When Mo₄Na₃O₁₃ (Fmm2, orthorhombic) is calculated with r2SCAN, the magnetic moment is 0.0 μB per atom.
When Gd3Au4Bi4 (P-43m) is calculated with r2SCAN, the bulk modulus is 60 GPa.
When Cs2ReBr6 (Fm-3m) is calculated with PBE, the formation energy is -1.1 eV per atom.
When NbLaSi (P4/nmm, tetragonal) is calculated with r2SCAN, the volume is 23 Å³ per atom.
When BiCdSrSb (Pnma, orthorhombic) is calculated with r2SCAN, the density is 7.06 g/cm³, the cohesive energy is 2.58 eV/atom and the states at Fermi level is 0.089 per eV per atom.
When Ag₂Cs₂GeS₄ (Fddd, orthorhombic) is calculated with r2SCAN+rVV10, the calculated band gap is 2.4 eV.
We ran r2SCAN+rVV10 on CdBiO₂Cl (I4mm, tetragonal) and found that its volume is 18 Å³ per atom. As measured, CdBiO2Cl (P21/m) has a volume of 18.65 Å³/atom (293 K, diffraction).
We ran PBE on CoCuKS₃ (Cmcm, orthorhombic) and found that its largest atomic moment is 0.26 μB, its magnetisation is 0.04 T, its size of the spin polarisation at Fermi level is 27 % and its lead of parallel spins over the best other order is 0.0 meV per magnetic atom.
When proustite Ag₃AsS₃ is calculated with r2SCAN+rVV10, the magnetic moment is 0.0 μB per atom.
When SrI2-type CaCl₂ is calculated with DD-RSH-CAM, the calculated excess of the least direct gap over the band gap by DD-RSH-CAM is 0.00 eV.
We ran r2SCAN on SnMnCo₂ (Fm3̄m, cubic) and found that its largest atomic moment is 3.40 μB, its magnetisation is 1.15 T, its size of the spin polarisation at Fermi level is 29 % and its lead of parallel spins over the best other order is 103 meV per magnetic atom. Measurements on SnMnCo2 (Fm-3m) find an ordered moment of 3.6 μB (L2_1, for Mn). Measurements on SnMnCo2 (Fm-3m) find a saturation magnetisation of 0.993 T (298 K, effective magnetisation, includes small anisotropy contribution; 100 nm film, ferromagnetic resonance).
When CuAlSiTe4 (I-4) is calculated with r2SCAN+rVV10, the formation energy is -0.2 eV per atom.
When CsI (P63/mmc) is calculated with HSE06, the calculated band gap is 4.8 eV. Experiment gives CsI (Pm-3m) a band gap of 6.2 eV.
When GaNaBr₂F₂ (Cmcm, orthorhombic) is calculated with r2SCAN, the volume is 22 Å³ per atom.
We ran PBEsol+DMFT at 600 K with a fixed double counting, paramagnetic on ErMnC2 (Amm2) (double counting: fixed, kelvin: 600) (remark: 4f levels left out; 4f moments left out) and found that its paramagnet's gap by DMFT is 0.0 eV, its mass enhancement by DMFT is 3.2, its electronic heat capacity coefficient γ by DMFT, per formula unit is 21.0 mJ/(mol K²), its lasting local moment by DMFT is 1.6 μB and its instantaneous local moment by DMFT is 2.44 μB.
When Sb₆O₁₃ (C2, monoclinic) is calculated with r2SCAN+D3, the density is 5.64 g/cm³ and the energy above competing phases is 56 meV/atom.